First-principles data

With r²SCAN, we obtain for calcium lanthanum telluride (CaLa2Te3) (P-3m1) a mean density of states in a window of roughly ±0.4 eV centred on E_F of 0.471 states/eV per atom.
With r²SCAN, we obtain for I_S in vanadium sulfide (V5S4) (I4/m) (sublattice concentration 1/12) a mean density of states in a window of roughly ±0.4 eV centred on E_F of 0.648 states/eV per atom.
Calculations on titanium aluminum carbide (Ti6Al2C) (Fm-3m) with mBEEF yield a volume per atom of 15 Å³/atom.
Calculations on MnWO4 (manganese tungstate) (P-1) with PBEsol yield a mean density of states in a window of roughly ±0.4 eV centred on E_F of 0.300 states/eV per atom and a largest on-site spin moment of 3.800 μ_B. In experiments on MnWO4 (wolframite, monoclinic P2/c), the ordered moment is 4.5 μB (for Mn, 9 K, neutron diffraction).
With AM05, we obtain for V_Zr^{×} in ordered Hf0.5Zr0.5N (P-6m2) (calculated in a cell of 48 atoms) a mean density of states in a window of roughly ±0.4 eV centred on E_F of 0.259 states/eV per atom.
Calculations on a (11-20) slab of magnesium lead sulfide (MgPb3S4) (R-3m) (film thickness 4.0 Å) with PBEsol yield an ionization energy of 5.2 eV.
Calculations on Ca_Sr^{×} in ordered Sr0.75Ca0.25O (Pm-3m) (32-atom simulation cell, with respect to the elemental phases) with r2SCAN+rVV10 yield an energy of formation of -0.4 eV.
With N12, we obtain for a (010) slab of intermetallic In4Sn5 (C2/m) (film thickness 9.6 Å) (remark: doubtful: it includes the strain energy of another functional's geometry) a surface energy of 0.5 J m-2.
With HSE06, we obtain for Pb_Ga (site 4 of 6) in a sheet of Ga3SeS2 (sublattice concentration 1/18) an E_vac − E_F of 4.7 eV.
With r²SCAN, we obtain for a (11-20) slab of intermetallic Sc4Pt2AuAg (R-3m) (film thickness 4.7 Å) an E_vac − E_F of 3.5 eV.
With TASK, we obtain for a (010) slab of calcium lanthanum silver telluride (CaLaAgTe3) (P2_1/m) (film thickness 8.7 Å) an ionization energy of 4.9 eV.
With PBEsol+DMFT, we obtain for a (110) slab of intermetallic FePt4Zn (P4/mmm) (film thickness 7.7 Å) a maximum dynamically screened moment of a d shell in the paramagnetic state of 2.976 μ_B and a maximum equal-time d-shell moment of 3.111 μ_B.